First-principles data

[HSE12] orthorhombic CdP2, (100) in-plane biaxial strain of -1%: computed band gap = 2.34 eV; vs measured: unstrained CdP2 (P43212): band gap = 2.06 eV (single crystal, 300 K)
[HSE06] AlAg2BaTe4 (I-42m, no. 121): computed band gap = 0.00 eV
[r2SCAN] Au6PNbS8 (P-4m2, no. 115), constrained to the Ag6PNbS8 lattice: computed band gap = 0.26 eV
[PBEsol] Au4ScCa3 (P4/mmm, no. 123), (001) in-plane biaxial strain of -3%: computed band gap = 0.00 eV